Calculations on NbNiO4 [P2/c] with r2SCAN+rVV10 yield a formation enthalpy of -2.12 eV per atom.
Calculations on Al2Sn [P6222] with PET-OMAD-S (machine-learned potential) yield a formation enthalpy of 0.15 eV per atom.
Calculations on Al4Cu2PtRu [Cmm2] with PBE yield a formation enthalpy of -0.62 eV per atom.
With PBE, we obtain for GaAuHf [P-6m2] a formation enthalpy of -0.52 eV per atom.
Calculations on a nanosheet of α-tin(II) oxide [P4/nmm] (1-layer) with PBEsol+D3(BJ) (remark: doubtful: it includes the strain energy of another functional's geometry) yield a formation enthalpy of -1.21 eV per atom.
Calculations on MoWGeSi3 [Cm] with rVV10 (remark: doubtful: it includes the strain energy of another functional's geometry) yield a formation enthalpy of -0.15 eV per atom.
Calculations on Cr2CN [P-3m1] with PBEsol (remark: doubtful) yield a formation enthalpy of -0.21 eV per atom.
Calculations on RbSb2S4 [P-1] with LDA (remark: doubtful: it includes the strain energy of another functional's geometry) yield a formation enthalpy of -0.58 eV per atom.
With PET-MAD-S 1.6 (machine-learned potential), we obtain for PbCd4Se5 [Imm2] a formation enthalpy of -0.68 eV per atom.
Calculations on a nanosheet of Ta3Te5S with PBEsol yield a formation enthalpy of -0.41 eV per atom.
Calculations on Cd2SnO4 [Pbam] with MACE-MPA-0 (machine-learned potential) yield a formation enthalpy of -1.48 eV per atom.
With PBEsol, we obtain for cerussite (PbCO3) [Pnma] (remark: doubtful: it includes the strain energy of another functional's geometry) a formation enthalpy of -1.45 eV per atom. Measurements on it find a formation enthalpy of -700 kJ/mol (cerussite, 298 K).
Calculations on Mn6NdSi6 [P6/mmm] with PBE (remark: doubtful) yield a formation enthalpy of -0.40 eV per atom.
With PET-OMAD-S (machine-learned potential), we obtain for a nanosheet of Zr2TiS6 a formation enthalpy of -1.48 eV per atom.
With PBE, we obtain for TaHfSi [Fmmm] a formation enthalpy of -0.64 eV per atom.
With SevenNet-0 (machine-learned potential), we obtain for tetragonal CrB [I41/amd] a formation enthalpy of -0.62 eV per atom. Experiment gives CrB (orthorhombic, Cmcm) a formation enthalpy of -75.4 kJ/mol.
Calculations on a sheet of In4Ga4Se3STe4 with PET-MAD-S 1.6 (machine-learned potential) yield a formation enthalpy of -0.55 eV per atom.
Calculations on SrCaCd2 [Fm-3m] with MACE-MPA-0 (machine-learned potential) yield a formation enthalpy of -0.34 eV per atom.
Calculations on AlNiLaSb [Pmn21] with SevenNet-l3i5 (machine-learned potential) yield a formation enthalpy of -0.56 eV per atom.
With PET-OMAD-S (machine-learned potential), we obtain for GaIn2AlN4 [Cm] a formation enthalpy of -0.47 eV per atom.
Calculations on magnesium germanium nitride [P3m1] with PBEsol (remark: doubtful) yield a formation enthalpy of -0.45 eV per atom.
With MACE-MPA-0 (machine-learned potential), we obtain for SrCeO3 [P3m1] a formation enthalpy of -3.27 eV per atom. As measured, SrCeO3 (Pnma) has a formation enthalpy of -1687 kJ/mol (298.15 K, solution calorimetry in HCl + KI).
With SCAN, we obtain for rocksalt sodium fluoride (remark: doubtful: it includes the strain energy of another functional's geometry) a formation enthalpy of -2.99 eV per atom. Experiment gives it a formation enthalpy of -576.5 kJ/mol (rocksalt, 298 K).
With PBE, we obtain for ordered In0.6Ga0.4As [Cm] a formation enthalpy of -0.27 eV per atom.